{"formula": "Pt3GeO4", "sg": "Cm, monoclinic", "xc": "rev-vdW-DF2", "average volume per atom [Å^3/atom]": 13.4}
{"formula": "SnCl4", "sg": "P-43m, cubic", "xc": "rev-vdW-DF2", "average volume per atom [Å^3/atom]": 30.6}
{"formula": "Nb2MnCo3", "sg": "P6_3/mmc, hexagonal", "xc": "PBEsol", "average volume per atom [Å^3/atom]": 12.4}
{"formula": "LiNiAl2", "sg": "Fm-3m, cubic", "case": "at 4 GPa", "xc": "MACE-MPA-0 (machine-learned potential)", "average volume per atom [Å^3/atom]": 12.2}
{"formula": "GeSc2Se2Te2", "sg": "I-4m2", "case": "-0.8% biaxial strain in the (001) plane", "xc": "r2SCAN", "average volume per atom [Å^3/atom]": 26.2}
{"formula": "RuMo", "sg": "Pm-3m", "xc": "PBE", "average volume per atom [Å^3/atom]": 15.1}
{"formula": "Ta4WVC6", "sg": "P3m1, trigonal", "xc": "PBE", "average volume per atom [Å^3/atom]": 10.8}
{"formula": "half-Heusler ZrNiSn", "sg": "F-43m", "case": "+1% biaxial strain in the (001) plane", "xc": "PET-MAD-S 1.6 (machine-learned potential)", "average volume per atom [Å^3/atom]": 19.3, "observed": "unstrained ZrNiSn (F-43m): volume = 18.91 Å³/atom (diffraction)"}